Task: estimate the GGA-PBEsol result for InCu₂PSe₄ (I4̄2m) (remark: doubtful: the gap is so narrow that the bands may be crossed or inverted).
Answer: calculated band-gap energy 0.1 eV

Task: estimate the LAK result for Ba₂SrMg (F4̄3m).
Answer: calculated band-gap energy 0.0 eV

Task: estimate the HSE result for BaSrAg4S4 (C2/m).
Answer: calculated band-gap energy 1.8 eV

Q: What does GGA-PBEsol give for IrRhZnGa (F4̄3m) (+3% biaxial strain in the (110) plane, other dimensions held)?
A: The calculated band-gap energy is 0.0 eV.

Measurements on YNbO4 (monoclinic fergusonite, C2/c) at ambient pressure find a band gap of 4.56 eV (powder, 300 K, diffuse reflectance).
Task: estimate the HSE result for YNbO₄ (P2/c) (at 7.5 GPa).
Answer: calculated band-gap energy 5.0 eV

Task: estimate the HSE result for Sn₂Pt₂S₇Te (Cm).
Answer: calculated band-gap energy 1.1 eV

When CoSn (P6/mmm) is measured, the band gap is 0 eV (metallic, no gap).
Task: estimate the PBEsol+SOC result for CoSn (Cmcm).
Answer: calculated band-gap energy 0.0 eV

Q: What does B3PW91 give for CdInAsS (R3m)?
A: The calculated band-gap energy is 1.1 eV.

Measurements on unstrained Ag3AsO4 (P-43n) find a band gap of 1.6 eV (powder).
Task: estimate the HSE result for Ag₃AsO₄ (P4̄3n) (+1% biaxial strain in the (001) plane).
Answer: calculated band-gap energy 1.2 eV

Task: estimate the r²SCAN+D3(BJ) result for NbV3O10 (Pm).
Answer: calculated band-gap energy 1.8 eV

Task: estimate the GGA-PBEsol result for Ba₂MnO₃ (Immm) (on the lattice of Sr2MnO3).
Answer: calculated band-gap energy 0.0 eV

Q: What does r²SCAN give for MgCo3Mn6O16 (P3m1) (remark: not the ground state)?
A: The calculated band-gap energy is 0.6 eV.

Task: estimate the HSEsol+SOC result for MgCd₄Te₅ (R3m) (+1.5% uniaxial strain along [1-100]).
Answer: calculated band-gap energy 1.3 eV

Task: estimate the HSE result for CsRbSbF₅ (Amm2) (+1.6% biaxial strain in the (100) plane, other dimensions held).
Answer: calculated band-gap energy 6.1 eV

Task: estimate the PBEsol+DMFT result for HfZrMoIr (F4̄3m).
Answer: calculated band-gap energy 0.0 eV

Q: What does evGW@r²SCAN give for GaMoO₄F (P4/nmm) (at 4 GPa)?
A: The calculated band-gap energy is 6.4 eV.

Q: What does PBE0-1/3 give for Al₄NPAs₂ (P4̄m2)?
A: The calculated band-gap energy is 2.6 eV.

Q: What does HSE06+D3(BJ) give for Zr₂SSeTe₂ (P3m1) (-1% uniaxial strain along [11-20])?
A: The calculated band-gap energy is 0.0 eV.

Task: estimate the DD-PBE0 result for MgCdSi₂As₄ (I4̄).
Answer: calculated band-gap energy 1.7 eV

Experimentally, unstrained Cu2Se (cubic, Fm-3m) has a band gap of 1.4 eV (indirect).
Task: estimate the TASK result for Cu2Se (C2/m) (on the lattice of Cu2Te).
Answer: calculated band-gap energy 0.0 eV

Q: What does DFT-LDA give for MgNb₂Ni₃ (P4/mmm) (-1.6% biaxial strain in the (001) plane)?
A: The calculated band-gap energy is 0.0 eV.

In experiments on WSi2 (hexagonal, P6222), the band gap is 0.4 eV (film, thermal gap from intrinsic region above 800 K, metastable phase, sheet resistivity vs temperature).
Task: estimate the HSE result for hexagonal WSi₂ (P6₂22) (-1% biaxial strain in the (10-10) plane).
Answer: calculated band-gap energy 0.3 eV

Q: What does HISS give for BaGd₂O₃ (C2/m)?
A: The calculated band-gap energy is 0.0 eV.

Task: estimate the HISS result for RuPtZnAl (F4̄3m).
Answer: calculated band-gap energy 0.0 eV

Q: What does HSE give for Nb₄N₂PAs (P6̄m2)?
A: The calculated band-gap energy is 0.0 eV.

In the lab, LaWN3 (R3c) shows a band gap of 1.2 eV (powder).
Task: estimate the GGA-PBEsol result for LaWN₃ (P2₁/m).
Answer: calculated band-gap energy 1.6 eV

Q: What does HSE give for Cs2CaICl3 (Immm)?
A: The calculated band-gap energy is 5.5 eV.

Q: What does GW (G0W0 from HSE06) give for Mg₄SSe₃ (R3m)?
A: The calculated band-gap energy is 4.6 eV.

Q: What does PBEsol0 give for Ba₄RhAsBrCl (P2/m)?
A: The calculated band-gap energy is 1.9 eV.

Task: estimate the HSE result for CsZn₂BO₃Cl₂ (R32) (-1.5% biaxial strain in the (0001) plane, other dimensions held).
Answer: calculated band-gap energy 5.6 eV

Q: What does GGA-PBEsol give for WAl (Cmcm)?
A: The calculated band-gap energy is 0.0 eV.

Task: estimate the GGA-PBEsol result for CsScO₂ (P4/nmm) (on the lattice of RbScO2).
Answer: calculated band-gap energy 3.2 eV